We ran optB88-vdW on bcc Ta and found that its density of electronic states g(E) within roughly 0.2 eV on either side of the Fermi level is 1.360 states/eV per atom and its avg. Fermi velocity v_F is 5.993 10⁵ m/s. When FeCoPd2 (Pmmm) is calculated with revPBE, the density of electronic states g(E) within roughly 0.2 eV on either side of the Fermi level is 0.933 states/eV per atom, the avg. Fermi velocity v_F is 2.916 10⁵ m/s, the spin polarization ratio near the Fermi energy is -70.69 % and the highest spin moment of any atom is 2.996 Bohr magnetons. We ran DFT-r2SCAN on Pt4ZrSr (#216) ((110) in-plane biaxial strain of +1.5%) and found that its density of electronic states g(E) within roughly 0.2 eV on either side of the Fermi level is 0.428 states/eV per atom. When Ni3Pd2RuSi3 (#38) is calculated with revTPSS, the density of electronic states g(E) within roughly 0.2 eV on either side of the Fermi level is 0.465 states/eV per atom. We ran DFT-PBE on Ti2CN (R-3m) and found that its density of electronic states g(E) within roughly 0.2 eV on either side of the Fermi level is 0.339 states/eV per atom and its avg. Fermi velocity v_F is 5.863 10⁵ m/s. When AlBSb2 (#160) ((0001) in-plane biaxial strain of +2.25%) is calculated with DFT-r2SCAN (remark: doubtful: the average over energy may be far from the value at the Fermi level itself, and can even change the other way), the density of electronic states g(E) within roughly 0.2 eV on either side of the Fermi level is 0.025 states/eV per atom. We ran DFT-r2SCAN on Zn2Th (#191) (+1.2% shear deformation between [1-100] and [11-20]) and found that its density of electronic states g(E) within roughly 0.2 eV on either side of the Fermi level is 1.052 states/eV per atom, its E_strained − E_unstrained is 0.522 meV per atom and its shear stress σ_s is 0.640 GPa. When TaTi3Si4 (Pmmm) (+2% uniaxial strain along [001], other dimensions held) is calculated with DFT-PBEsol, the density of electronic states g(E) within roughly 0.2 eV on either side of the Fermi level is 0.565 states/eV per atom, the E_strained − E_unstrained is 4.207 meV per atom and the uniaxial tensile stress (negative in compression) is 5.125 GPa. When MoRuN2 (#166) (external pressure of 2 GPa) is calculated with DFT (LDA), the density of electronic states g(E) within roughly 0.2 eV on either side of the Fermi level is 0.668 states/eV per atom and the avg. Fermi velocity v_F is 4.773 10⁵ m/s. When Al3CoPtIr (#99) is calculated with DFT-PBEsol (remark: doubtful: the average over energy may be far from the value at the Fermi level itself, and can even change the other way), the density of electronic states g(E) within roughly 0.2 eV on either side of the Fermi level is 0.367 states/eV per atom. We ran LAK on ordered Zr0.5Ti0.5Si (#47) (external pressure of 9 GPa) and found that its density of electronic states g(E) within roughly 0.2 eV on either side of the Fermi level is 0.427 states/eV per atom and its avg. Fermi velocity v_F is 5.709 10⁵ m/s. When Sn2GeGa5 (P3m1) is calculated with MS2, the density of electronic states g(E) within roughly 0.2 eV on either side of the Fermi level is 0.425 states/eV per atom. When Al2SbBr (#187) is calculated with DFT (LDA), the density of electronic states g(E) within roughly 0.2 eV on either side of the Fermi level is 0.219 states/eV per atom. When HfZrSiGe (#47) is calculated with TPSS, the density of electronic states g(E) within roughly 0.2 eV on either side of the Fermi level is 0.422 states/eV per atom and the avg. Fermi velocity v_F is 4.254 10⁵ m/s. When Mn6AgZnN2 (P4/mmm) is calculated with DFT-PBEsol, the density of electronic states g(E) within roughly 0.2 eV on either side of the Fermi level is 0.805 states/eV per atom, the spin polarization ratio near the Fermi energy is -21.45 % and the highest spin moment of any atom is 2.734 Bohr magnetons. We ran DFT (LDA) on InN (P-6m2) and found that its density of electronic states g(E) within roughly 0.2 eV on either side of the Fermi level is 0.166 states/eV per atom, its avg. Fermi velocity v_F is 4.098 10⁵ m/s and its E − E_WZ is 544.5 meV per atom. We ran r²SCAN+rVV10 on Pb2TiBeCa (#129) and found that its density of electronic states g(E) within roughly 0.2 eV on either side of the Fermi level is 0.333 states/eV per atom, its spin polarization ratio near the Fermi energy is -14.77 % and its highest spin moment of any atom is 1.299 Bohr magnetons. When PtPd3Ge2Si2 (#6) (under uniaxial strain of +0.5% in the [100] direction) is calculated with DFT-PBE, the density of electronic states g(E) within roughly 0.2 eV on either side of the Fermi level is 0.277 states/eV per atom. We ran MS2 on TaN (#186) and found that its density of electronic states g(E) within roughly 0.2 eV on either side of the Fermi level is 0.171 states/eV per atom. We ran rev-vdW-DF2 on Co2Ni2BiAs3 (Pmm2) (at 20 GPa) and found that its density of electronic states g(E) within roughly 0.2 eV on either side of the Fermi level is 0.562 states/eV per atom. When a sheet of WVTe4 is calculated with DFT-r2SCAN, the density of electronic states g(E) within roughly 0.2 eV on either side of the Fermi level is 0.280 states/eV per atom, the spin polarization ratio near the Fermi energy is -58.68 %, the average in-plane Young's modulus of the sheet is 67.20 N/m and the highest spin moment of any atom is 1.269 Bohr magnetons. We ran optB88-vdW on Ni2Pd3PtSi3 (#38) (uniaxial [001] strain of +2%, laterally clamped) and found that its density of electronic states g(E) within roughly 0.2 eV on either side of the Fermi level is 0.216 states/eV per atom. We ran DFT-PBE on PbNiS2 (#164) and found that its density of electronic states g(E) within roughly 0.2 eV on either side of the Fermi level is 0.563 states/eV per atom and its avg. Fermi velocity v_F is 4.453 10⁵ m/s. When Co (Fm-3m) (+2.4% biaxial strain in the (001) plane, other dimensions held) is calculated with PW91, the density of electronic states g(E) within roughly 0.2 eV on either side of the Fermi level is 1.243 states/eV per atom, the avg. Fermi velocity v_F is 3.588 10⁵ m/s, the spin polarization ratio near the Fermi energy is -74.43 % and the highest spin moment of any atom is 1.756 Bohr magnetons. In the lab, Co (cubic close-packed (fcc), nanocrystalline, Fm-3m) shows an ordered moment of 1.8 μB (film, 21.6 nm, for Co, 300 K, SQUID magnetometry).